monoclinic InAlSc₂N₄ in No. 6; DFT (r2SCAN); cell volume per atom: 13.6 Å3/atom
cubic MnTl₂Br₆ in No. 225; DFT (LDA); cell volume per atom: 26.2 Å3/atom
Cs2Tl3I2Br3 in C2/m; PET-MAD-S 1.6+D3(BJ) (machine-learned potential); cell volume per atom: 43.2 Å3/atom
tetragonal Ga₂GeSe in No. 122; mBEEF; cell volume per atom: 23.9 Å3/atom
BeGeN2 in Pna21; r²SCAN+rVV10; cell volume per atom: 9.1 Å3/atom
monoclinic MoNbTaP₃ in No. 8; DFT (PBEsol); cell volume per atom: 15.0 Å3/atom
monoclinic In₂Cu₂Se₃S in No. 5; DFT (r2SCAN); cell volume per atom: 23.7 Å3/atom
tetragonal Ni₂RhPdAsP in No. 99; DFT (LDA); cell volume per atom: 12.4 Å3/atom
hexagonal Zr₃O in No. 182; DFT (r2SCAN); cell volume per atom: 18.0 Å3/atom; vs experiment: Zr3O (R-3c): volume = 17.83 Å³/atom (diffraction)
zinc-blende BAs; DFT (LDA); cell volume per atom: 13.3 Å3/atom; vs experiment: volume = 13.63 Å³/atom (diffraction)
hexagonal AuZr₃Hf₃Sb₂ in No. 189; DFT (PBEsol); cell volume per atom: 21.3 Å3/atom
monoclinic Sn₃HfS₄Se₄ in No. 8; rVV10; cell volume per atom: 25.4 Å3/atom
SnSTe in P21/c; rev-vdW-DF2; cell volume per atom: 32.3 Å3/atom
Rh3InGaS2 in R-3m; mBEEF; cell volume per atom: 16.8 Å3/atom
monoclinic Bi₂PbSe₄ in No. 12; rev-vdW-DF2; cell volume per atom: 29.1 Å3/atom
tetragonal PtIrZr₄ in No. 124; DFT (r2SCAN); cell volume per atom: 20.2 Å3/atom
orthorhombic Cu₂YSi₂ in No. 69; hybrid DFT (HSE06); cell volume per atom: 15.7 Å3/atom
Nb4NiPdS8 in P-1; DFT (r2SCAN); cell volume per atom: 17.1 Å3/atom
monoclinic HgCd₅S₃Te₃ in No. 8; DFT (r2SCAN); cell volume per atom: 30.2 Å3/atom
tetragonal Hg₄Cd₂Mg₂Te₃Se₅ in No. 107; DFT (r2SCAN); cell volume per atom: 24.9 Å3/atom
tetragonal Cs₂TeCl₄I₂ in No. 139; SevenNet-l3i5 (machine-learned potential); cell volume per atom: 39.6 Å3/atom
trigonal IrMnLiO₆ in No. 149; PET-OMat-S (machine-learned potential); cell volume per atom: 11.2 Å3/atom
rhombohedral MnPbAg₂Cl₆ in No. 148; PET-OMat-S (machine-learned potential); cell volume per atom: 26.7 Å3/atom
tetragonal Al₆CuCoPt₄ in No. 139; DFT (r2SCAN); cell volume per atom: 13.6 Å3/atom